Calculated properties

* Ti-Au-Ga compound TiAuGa (space group F-43m), (001)-plane biaxial strain: -2.4%: TPSSh computed band gap Eg 0.91 eV
* Sc3S2 (space group R-3m): HISS computed band gap Eg 0.00 eV
* N2SiZn (space group P3m1), under an applied pressure of 12 GPa: HSE06 hybrid DFT computed band gap Eg 2.40 eV
* Sr2AuSb (strontium gold antimonide) (space group Amm2): TPSS computed band gap Eg 0.00 eV
* Mg-Ag-Sn compound MgAg2Sn (space group P4/mmm): DFT (PBEsol) computed band gap Eg 0.00 eV
* AlSb (space group F-43m), +2.4% biaxial strain in the (110) plane: N12-SX computed band gap Eg 1.62 eV [lab value: unstrained AlSb (sphalerite, F-43m): band gap 1.6 eV (298 K)]
* SnSi3 (space group Pmn21), on the lattice of GeSi3: HSE06 hybrid DFT computed band gap Eg 0.35 eV
* Mo-Al compound MoAl5 (space group R-3c): AM05 computed band gap Eg 0.00 eV
* CaBiF5 (calcium bismuth fluoride) (space group C2/c): DD-r2SCANH computed band gap Eg 7.91 eV
* paraelectric Al2BaO4, uniaxial strain ε = +1.5% along [1-100]: B3LYP+SOC computed band gap Eg 5.84 eV [lab value: Al2BaO4 (P63): optical gap 6.5 eV (roughly, at 10 K, by ultraviolet excitation spectroscopy, on a powder)]
* Zn4SSe3 (space group P3m1), -1.5% biaxial strain in the (0001) plane: GW (G₀W₀@HSE06) computed band gap Eg 3.04 eV
* ZrVS4 (zirconium vanadium sulfide) (space group Cm): HSE06+D3(BJ) computed band gap Eg 0.00 eV
* Hf2NbRh6Zn3 (space group Immm), -2.25% uniaxial strain along [010]: DFT-LDA computed band gap Eg 0.00 eV
* ZB InP: HSE06 hybrid DFT computed band gap Eg 1.37 eV [lab value: band gap 1.35 eV (sphalerite, at Γ)]
* Sc-Au-In compound Sc2AuIn (space group P4/mmm), under an applied pressure of 2 GPa: HSE06 hybrid DFT computed band gap Eg 0.00 eV
* Ba2C3 (space group Pnnm): DD-RSH-CAM+SOC computed band gap Eg 1.53 eV